Computed values

Task: estimate the LDA result for CuRuCo4Ni4 [P2/m].
Answer: magnetic moment per atom 0.89 μ_B/atom

Measurements on Na3AlP2 (Ibam) find a volume of 22.63 Å³/atom (diffraction).
Task: estimate the PBE0 result for Na3AlP2 [Ibam, #72].
Answer: average volume per atom 22.4 Å3/atom

Task: estimate the HSE06 result for V3CN2 [Immm, #71].
Answer: mean density of states in a window of roughly ±0.2 eV centred on EF 0.540 states/eV per atom

Task: estimate the r2SCAN result for fluorite CdF2 [Fm-3m] (-2.25% uniaxial strain along [111]).
Answer: strain energy per atom 1.631 meV atom⁻¹ and axial stress under uniaxial loading (tensile positive) -1.672 GPa

Task: estimate the SOGGA result for Sn5GeSi3C [Cm, #8] (-1.5% biaxial strain in the (001) plane).
Answer: mean density of states in a window of roughly ±0.2 eV centred on EF 0.068 states/eV per atom, strain energy per atom 4.066 meV atom⁻¹ and mean in-plane stress σ∥ (positive = tensile) -1.752 GPa

Task: estimate the PBEsol result for Cs2NaLiZn2Se4 [C222, #21].
Answer: vt (polycrystal) 1.848 km s⁻¹ and ΘD (elastic) 205.5 K

Q: What does rVV10 give for B2 MnPd [Pm-3m, #221] (+1.8% shear strain between [110] and [001]) (remark: not the ground state)?
A: The magnetic moment per atom is 2.19 μ_B/atom.

Task: estimate the r²SCAN+rVV10 result for HfCo2B2 [I4/mmm, #139].
Answer: average volume per atom 9.9 Å3/atom

Q: What does PBEsol give for Sc3Zn2Cd [P4/mmm, #123]?
A: The lowest ω_opt(Γ) (< 0 if imaginary) is 91.38 1/cm, the phonon contribution to the basal-plane electrical resistivity at 300 K is 32.07 micro-ohm cm, the phonon-limited electrical resistivity ρc at 300 K is 33.05 micro-ohm cm, the λe-ph is 0.306 and the mean free path of electrons at 300 K is 4.104 nm.

Q: What does r²SCAN+rVV10 give for SnPb2SiO8 [Immm, #71]?
A: The average volume per atom is 11.9 Å3/atom.

Q: What does HSE06 give for RbVCl3 [P63/mmc, #194] (remark: not the ground state; without LO-TO splitting)?
A: The highest optical phonon frequency at Γ is 327 1/cm.

Q: What does LDA give for LaFeIrSi2 [I-4m2, #119]?
A: The mean density of states in a window of roughly ±0.2 eV centred on EF is 0.544 states/eV per atom.

Task: estimate the HSE06+D3(BJ) result for BiYO3 [R-3, #148] (remark: without LO-TO splitting).
Answer: highest optical phonon frequency at Γ 592 1/cm

Task: estimate the HSE06 result for Mg3CuAg2 [P4/mmm, #123].
Answer: average volume per atom 17.6 Å3/atom

Q: What does PBEsol give for Mg4ZnS5 [R-3m]?
A: The effective mass of electrons is 0.35 m0.

Task: estimate the PBEsol result for Cu2SnSb2 [R-3m].
Answer: average volume per atom 20.6 Å3/atom

Task: estimate the r2SCAN result for InTaSe4 [P2/c, #13].
Answer: average volume per atom 25.0 Å3/atom

Q: What does HSE06 give for AuNi [Pm-3m, #221]?
A: The average volume per atom is 13.9 Å3/atom.

Task: estimate the PBEsol result for AgTl4AlSe8 [P-42m, #111].
Answer: formation energy -0.25 eV atom⁻¹

Task: estimate the TPSS result for V2CuCS2 [P3m1].
Answer: mean density of states in a window of roughly ±0.2 eV centred on EF 0.465 states/eV per atom

Measurements on CaF2 (Fm-3m) find a longitudinal speed of sound of 6.696 km/s (273.1 K, Hill average of single-crystal constants), a transverse speed of sound of 3760 m/s and a Debye temperature of 474 K (representative value).
Q: What does r2SCAN give for fluorite CaF2?
A: The vL (polycrystal) is 6.855 km s⁻¹, the vt (polycrystal) is 3.738 km s⁻¹ and the ΘD (elastic) is 521.3 K.

Q: What does rVV10 give for PbGe2SeTe2 [P3m1, #156]?
A: The average volume per atom is 29.8 Å3/atom.

Task: estimate the LDA result for Hf4CN3 [Pmmm, #47].
Answer: average volume per atom 11.4 Å3/atom

Task: estimate the PBEsol result for In2Al4P5Sb [P3m1, #156] (remark: doubtful).
Answer: c-axis κ_lat at 300 K 8.400 W/mK